Simulation summary

AuPt₂ (I4/mmm) by EAM (force field) → volume 16.4 Å³/atom
Al₄AsB₄P₂Sb₅ (P1) by DFT (r2SCAN) → volume 20.7 Å³/atom
FeCo4PdPt5Cu (Pm) by HISS (remark: doubtful: the cell isn't fully relaxed) → volume 14.2 Å³/atom
ordered AlAs₀.₇₅P₀.₂₅ (Pm-3m) by rSCAN → volume 17.6 Å³/atom
ordered LiSrAs₀.₅P₀.₅ (Pmc2₁) by DFT (r2SCAN) → volume 22.5 Å³/atom
Na₃TaTe₄ (R3m) by PET-MAD-S 1.6 (machine-learned potential) → volume 31.7 Å³/atom
B2 AlPd by LAK → volume 14.8 Å³/atom
ordered GaP₀.₅As₀.₅ (P4/mmm) by DFT (LDA) → volume 17.3 Å³/atom
CdAl4SbP3Se (Pm) by PET-OMAD-S (machine-learned potential) → volume 23.2 Å³/atom
K2Na3LiNi2O4 (C222) by DFT (PBEsol) → volume 15.2 Å³/atom
CoTi (Immm) by EAM (force field) (remark: doubtful: it relaxed to a cell whose proportions differ from the given one's by over 8%) → volume 14.6 Å³/atom
BaMg₂O₈P₂ (P-3) by SevenNet-0 (machine-learned potential) → volume 15.8 Å³/atom
ordered ScPtPdZn₀.₅Cd₀.₅ (P-4m2) by MACE-MPA-0 (machine-learned potential) → volume 16.8 Å³/atom
BaO₃Pd (P6₃mc) by SevenNet-l3i5 (machine-learned potential) → volume 15.7 Å³/atom
SrPtSi (P4/nmm) by DFT (r2SCAN) → volume 25.0 Å³/atom
Ru₆V₅Zn (Cmmm) by PET-MAD-S 1.6 (machine-learned potential) → volume 13.4 Å³/atom
B₈MnW₃ (Pm) by SevenNet-l3i5 (machine-learned potential) → volume 9.0 Å³/atom
Al₂Cu (P2₁/m) by DFT (PBEsol) → volume 14.2 Å³/atom; vs measured: Al2Cu (I4/mcm): volume 14.96 Å³/atom (diffraction)
Pd₃Sn (R-3m) by DFT (PBEsol) → volume 15.7 Å³/atom; vs measured: Pd3Sn (Pm-3m): volume 15.61 Å³/atom (diffraction)
MgO₃Sn₂ (C2/m) by DFT (LDA) → volume 16.3 Å³/atom
Cs₂PdSe₂ (Immm) by SevenNet-l3i5+D3(BJ) (machine-learned potential) → volume 32.2 Å³/atom
ZrNbNiSi2 (C2/m) by PET-OMat-S (machine-learned potential) → volume 15.3 Å³/atom
Co₄NbSi₄Ti₃ (Pm) by DFT (PBEsol) → volume 14.3 Å³/atom
Ag₃CoNi₄ (Cmmm) by PET-OMat-S (machine-learned potential) → volume 13.3 Å³/atom